Calculated properties

HfTaCr (Imma) by r2SCAN -> mean atomic volume 17.1 Å^3/atom
Co1 Cu3 Mn4 Zn8 (#69) by PBEsol -> mean atomic volume 12.5 Å^3/atom
O6 Th1 Ti2 (#12) by SevenNet-0 (machine-learned potential) -> mean atomic volume 13.2 Å^3/atom; vs measured: volume 12.84 Å³/atom (diffraction)
BaSrSnTiO6 (F-43m) by MACE-MPA-0 (machine-learned potential) -> mean atomic volume 13.4 Å^3/atom
Ba2 O4 Ta1 (#139) by PBEsol -> mean atomic volume 15.7 Å^3/atom
ScCoCuIn (F-43m) by MACE-MPA-0 (machine-learned potential) -> mean atomic volume 15.7 Å^3/atom
WInO4 (P21/c) by r2SCAN+rVV10 -> mean atomic volume 12.0 Å^3/atom
Ge1 La1 Ru1 (#129) by PBEsol -> mean atomic volume 21.4 Å^3/atom
Al2 In2 N5 Sc1 (#8) by r2SCAN -> mean atomic volume 13.1 Å^3/atom
As1 Ir1 Sb1 (#14) by r2SCAN -> mean atomic volume 19.9 Å^3/atom
C8 Mo1 Si6 W1 (#38) by GAM (remark: doubtful: the cells may be in different spin or electronic states, so their differences needn't come from the stated change) -> mean atomic volume 11.1 Å^3/atom
Ga2 S2 Te2 Zn1 (#1) by r2SCAN -> mean atomic volume 25.7 Å^3/atom
Cu2 Mg8 Ni5 Pd1 (#10) by r2SCAN -> mean atomic volume 14.3 Å^3/atom
Al4 V2 Y1 (#139) by r2SCAN -> mean atomic volume 16.7 Å^3/atom
Hg1 S1 Se1 Zn1 (#160) by Stillinger-Weber (force field) -> mean atomic volume 23.8 Å^3/atom
CaRuPb2O6 (P21/c) by r2SCAN -> mean atomic volume 13.7 Å^3/atom
Co6 Ni1 Pt2 (#12) by PBEsol -> mean atomic volume 11.5 Å^3/atom
In2 Se6 Zn3 (#146) by r2SCAN -> mean atomic volume 25.6 Å^3/atom
Cu2 S4 Sn1 Zn1 (#121) by HSE06 -> mean atomic volume 20.1 Å^3/atom; vs measured: Cu2 S4 Sn1 Zn1 (I-4): volume 20.02 Å³/atom (293 K, diffraction)
Nb3 Se4 (#176) by PET-OMat-S (machine-learned potential) -> mean atomic volume 22.4 Å^3/atom; vs measured: volume 21.48 Å³/atom (diffraction)
Pb4 S1 Se2 Te1 (#160) by HSE06 -> mean atomic volume 29.9 Å^3/atom
Pd3 Ta2 (#139) by r2SCAN -> mean atomic volume 15.9 Å^3/atom
ZrSnPtSeS5 (Cm) by r2SCAN+rVV10 -> mean atomic volume 22.1 Å^3/atom
Ag2 Al1 Mn2 S6 (#12) by PBEsol -> mean atomic volume 19.3 Å^3/atom
Cu2TaNb3Sb6 (Fmm2) by PBEsol -> mean atomic volume 19.2 Å^3/atom
SrMgAu2Ga2 (C2/m) by MACE-MPA-0 (machine-learned potential) -> mean atomic volume 21.8 Å^3/atom
C1 N2 Ti3 (#63) by r2SCAN+rVV10 -> mean atomic volume 9.6 Å^3/atom
Cr1 Ru2 Zn1 (#123) by r2SCAN -> mean atomic volume 13.0 Å^3/atom
Pd2 Sb1 Sr1 (#62) by r2SCAN -> mean atomic volume 22.6 Å^3/atom
ScIr2Ga4 (R-3m) by r2SCAN+D3(BJ)+SOC -> mean atomic volume 15.8 Å^3/atom
CoMn (Pm-3m) by PBEsol -> mean atomic volume 11.1 Å^3/atom
As1 In4 N1 Sb2 (#6) by PBEsol -> mean atomic volume 27.2 Å^3/atom